{"formula": "Br4Cu2KNa", "sg": "I222", "xc": "PET-OMat-S (machine-learned potential)", "volume per atom [A^3/atom]": 31.2}
{"formula": "Ir3Si", "sg": "I4/mcm", "xc": "WC", "volume per atom [A^3/atom]": 13.7}
{"formula": "CrGe4V3Zr4", "sg": "C2/m", "xc": "HISS", "volume per atom [A^3/atom]": 16.4}
{"formula": "ordered Sn0.25Si0.75", "sg": "P-4m2", "case": "-3% uniaxial strain parallel to [100]", "xc": "GFN1-xTB (tight binding)", "volume per atom [A^3/atom]": 23.8}
{"formula": "GaNTi2", "sg": "R-3m", "xc": "r2SCAN meta-GGA", "volume per atom [A^3/atom]": 12.9}
{"formula": "Rh3Sc", "sg": "P6_3/mmc", "observed": "Rh3Sc (Pm-3m): volume 14.81 Å³/atom (diffraction)", "xc": "DFT-LDA", "volume per atom [A^3/atom]": 14.3}
{"formula": "CdCu3Te6Zn2", "sg": "P3m1", "xc": "MACE-MPA-0 (machine-learned potential)", "volume per atom [A^3/atom]": 29.2}
{"formula": "Al4FeNi3", "sg": "P4/mmm", "case": "+1.2% (100) biaxial strain", "xc": "SCAN+rVV10", "volume per atom [A^3/atom]": 11.6}